Q: What does HISS give for In₂GeTe (I4̄2d) (+1.6% (001) biaxial strain)?
A: The theoretical energy band gap is 0.69 eV.

Q: What does B1WC give for TiHf₃Se₈ (P1)?
A: The theoretical energy band gap is 1.09 eV.

Task: estimate the HSE06 hybrid DFT result for Al₆RhTi (P4/mmm).
Answer: theoretical energy band gap 0.00 eV

Q: What does PBEsol+DMFT give for ReRh2 (Immm)?
A: The theoretical energy band gap is 0.00 eV.

Q: What does GW (G₀W₀@r2SCAN) give for Al₂InScN₄ (C2/m) (+1.6% (100) biaxial strain)?
A: The theoretical energy band gap is 3.24 eV.

Q: What does DFT-LDA give for AgInS₂ (silver indium disulfide) (P4̄m2) (remark: doubtful: the gap is so narrow that the bands may be crossed or inverted)?
A: The theoretical energy band gap is 0.04 eV.
When AgInS2 (phase not stated) is measured, the band gap is 1.9 eV.

Q: What does HSE06 hybrid DFT give for SnTe (Pnma)?
A: The theoretical energy band gap is 0.67 eV.
As measured, SnTe (NaCl type, Fm-3m) has a band gap of 0.18 eV (at L).

Task: estimate the GW (G₀W₀@HSE06) result for Ga₂AlP₂Sb (Cm) (+1% (100) biaxial strain).
Answer: theoretical energy band gap 1.77 eV

Q: What does HSEsol give for ZnLa₂BaO₅ (I4/mcm)?
A: The theoretical energy band gap is 4.58 eV.
In the lab, ZnLa2BaO5 (I4/mcm) shows an optical gap of 4.7 eV (roughly, from a Tauc plot for an indirect gap, at an unstated temperature, by diffuse reflectance, on a powder).

Q: What does WC give for Pd₃RhSc₄ (P4/mmm)?
A: The theoretical energy band gap is 0.00 eV.

Q: What does SCAN+rVV10 give for Ti2MoS5Se (Cm)?
A: The theoretical energy band gap is 0.00 eV.

Q: What does TASK give for CdBaOPo (P6₃mc) (+2.25% (101̄0) biaxial strain)?
A: The theoretical energy band gap is 1.90 eV.

Task: estimate the HISS result for Na₄Au₂PBi (Amm2).
Answer: theoretical energy band gap 0.86 eV

Task: estimate the DFT-LDA result for Cu₂Co (P3̄m1).
Answer: theoretical energy band gap 0.00 eV

Q: What does MS0 give for A15 InNb₃ (at 12 GPa)?
A: The theoretical energy band gap is 0.00 eV.
In experiments on InNb3 (Pm-3n) at ambient pressure, the band gap is 0 eV (a metal, no gap).

Task: estimate the r2SCAN+rVV10 result for AlRuCl₆ (R3̄m) (+2% strain along [0001], no Poisson relaxation) (remark: not the ground state; doubtful: the run may have ended in a false, metastable or unconverged electronic or spin state).
Answer: theoretical energy band gap 0.00 eV

Task: estimate the optB88-vdW result for InZnIrZr (F4̄3m).
Answer: theoretical energy band gap 0.00 eV

Task: estimate the DFT-LDA result for Mg2YSnN (P4/mmm).
Answer: theoretical energy band gap 0.00 eV

Q: What does DFT (PBEsol) give for Sc2InYN4 (P4mm)?
A: The theoretical energy band gap is 0.33 eV.

Q: What does HSE06 hybrid DFT give for SnCdCuAgSe₄ (I4̄)?
A: The theoretical energy band gap is 0.74 eV.

Task: estimate the r2SCAN+rVV10 result for InCuPd₂ (P4/mmm).
Answer: theoretical energy band gap 0.00 eV

Task: estimate the AM05 result for Al3GaO6 (Pc) (+2% uniaxial strain along [010]).
Answer: theoretical energy band gap 4.39 eV
Experiment gives Al3GaO6 (alloy, R-3c) a band gap of 7.88 eV (film, XPS energy-loss onset).

Task: estimate the PBE0 result for RhAgCs₂F₆ (Fm3̄m) (fixed Cs₂KRhF₆ cell).
Answer: theoretical energy band gap 4.24 eV

Task: estimate the HSE06 hybrid DFT result for AlNb₂N (R3̄m).
Answer: theoretical energy band gap 0.00 eV